Q: What does rev-vdW-DF2 give for B at the Al position (site 2 of 3) in Al3InP4 (Pm) (1 in 12) (remark: doubtful: it includes the strain energy of another functional's geometry)?
A: The substitution energy is 1.70 eV.

Task: estimate the r²SCAN+rVV10 result for a neutral missing Fe atom in FeLaO3 (Imma) (40-atom cell, from the pure elements) (remark: doubtful: it includes the strain energy of another functional's geometry).
Answer: formation energy 3.08 eV

Task: estimate the HSE06 result for the FePt5 (10-10) surface (P-62m) (4.1 Å film).
Answer: density of states within about 0.2 eV of the Fermi level 0.491 states/eV per atom and largest spin moment on one atom 3.708 μB

Q: What does MS0 give for a (0001)-oriented film of Fe (about 8 Å thick, with Ni for the outermost Fe)?
A: The work function is 4.66 eV.

Task: estimate the r2SCAN result for AuIrV6 (Pm-3).
Answer: lattice constant a 4.794 Å, density 10.47 g/cm³, mean distance to the nearest neighbour 2.422 Å and mean distance from V to its 14 nearest neighbours 2.786 Å

Task: estimate the r2SCAN result for F6K3La (C2/m).
Answer: computed smallest direct gap 6.791 eV

Task: estimate the HSE06 result for Ba at the Sr position in O3SrTi (R-3c) (1 in 8) (remark: doubtful).
Answer: computed widest gap near the Fermi level 3.331 eV and computed gap between filled and empty levels 3.331 eV
When undoped O3SrTi (perovskite) is measured, the band gap is 3.2 eV (approximate value).

Task: estimate the HSE06 result for a neutral W vacancy (site 2 of 3) in W7Mo (R-3m) (32-atom cell, Mo-rich) (remark: doubtful: it includes the strain energy of another functional's geometry).
Answer: formation energy 4.14 eV

Task: estimate the HSE06 result for Co7Fe5 (P3m1) (remark: doubtful).
Answer: formation energy -0.01 eV/atom

Q: What does LAK give for the Ge2SeTe (0 1 0) surface (Cm) (6.1 Å film)?
A: The computed band gap is 0.91 eV.

Q: What does r2SCAN give for a neutral missing Mg atom (site 4 of 7) in Mg14NiSn (Amm2) (32-atom cell, from the pure elements)?
A: The formation energy is 0.86 eV.

Task: estimate the HSE06 result for K2NaInI4 (P2/m).
Answer: formation energy -1.34 eV/atom

Task: estimate the r²SCAN+rVV10 result for Co at the Ag position in orthorhombic AgAlO2 (1 in 8) (remark: doubtful: it includes the strain energy of another functional's geometry).
Answer: substitution energy 0.31 eV

Task: estimate the LDA result for La8SSb2SeTe4 (C2/m) (remark: doubtful: it includes the strain energy of another functional's geometry).
Answer: energy of mixing from La4SbTe2Se and La4SbTe2S in the P2/m structure 0.200 meV/atom

Task: estimate the DSH result for a neutral Cd vacancy in CdGa2O4 (P-42m) (28-atom cell) (remark: doubtful).
Answer: computed widest gap near the Fermi level 3.329 eV
In the lab, undoped CdGa2O4 (Fd-3m) shows a band gap of 3.5 eV (powder, diffuse reflectance).

Q: What does MACE-MPA-0 (machine-learned potential) give for Co2Fe3Ni6Pt (P3m1)?
A: The elastic constant C44 is 67.81 GPa and the Poisson's ratio (Hill average) is 0.311.

Q: What does PET-MAD-S 1.6 (machine-learned potential) give for the CsPo (11-20) surface (P6_3/mmc) (12.4 Å film)?
A: The surface energy is 0.22 J/m2.

Task: estimate the PBEsol result for the (11-20) surface of GaAl3AsSb3 (P3m1) (10.7 Å film).
Answer: ionization energy 5.00 eV

Task: estimate the HSE06 result for the (11-20) surface of BaFeTeO6 (P312) (7.6 Å film).
Answer: largest spin moment on one atom 4.106 μB

Q: What does BEEF-vdW give for P at the Se position in Cu3MoSe4 (P-43m) (1 in 16)?
A: The density of states within about 0.4 eV of the Fermi level is 0.654 states/eV per atom.

Task: estimate the TASK result for the AlBN2 (1 0 0) surface (P-4m2) (9.8 Å film).
Answer: electron affinity 2.08 eV

Task: estimate the r2SCAN result for the AlRu4Ti3 (1 0 0) surface (I4/mmm) (8.6 Å film).
Answer: mean distance to the nearest neighbour 2.550 Å, distance between the film's outermost nuclei 6.444 Å and shortest distance between two atoms 2.509 Å

Task: estimate the r2SCAN result for Sb at the Se position (site 2 of 2) in Cu2LaLuO2Se2 (P4mm) (1 in 8).
Answer: substitution energy 2.05 eV

Q: What does HSE06 give for P at the O position in AcHO (R-3m) (1 in 8) (remark: doubtful: differences from other cells or methods may come from unequal k-meshes, smearings or other settings)?
A: The largest spin moment on one atom is 0.335 μB.

Task: estimate the r2SCAN result for AsCsPS7V (P1).
Answer: volume 26.7 Å³/atom

Task: estimate the r2SCAN result for S at the Te position (site 1 of 2) in Be4SeTe3 (P-4m2) (1 in 24).
Answer: lattice constant a 3.902 Å, lattice constant c 11.01 Å, mean distance from the doped site to its 4 nearest neighbours 2.178 Å and change in volume per atom -1.314 %

Q: What does HSE06 give for the (100) surface of FeRhCu2 (I-4m2) (5.5 Å film)?
A: The net magnetic moment is 1.05 μB/atom.

Task: estimate the HISS result for the (010) surface of Cs2Se (Fdd2) (4.8 Å film).
Answer: computed band gap 2.43 eV

Q: What does HISS give for a neutral O interstitial in In6NP5 (P3m1) (36-atom cell)?
A: The computed gap between filled and empty levels is 0.160 eV.

Q: What does HSE06+D3 give for a 2D sheet of Hf3S5Te (P31m) (2 layers)?
A: The electron affinity is 4.81 eV.

Q: What does r2SCAN give for the neutral Ni self-interstitial in AgLa2Ni4P3 (P-4m2) (30-atom cell)?
A: The density of states within about 0.4 eV of the Fermi level is 0.502 states/eV per atom.

Task: estimate the HSE06 result for a neutral missing Cl atom (4-fold site) in Cl5CsPb2 (Immm) (32-atom cell, from the pure elements) (remark: doubtful: it includes the strain energy of another functional's geometry).
Answer: formation energy 3.29 eV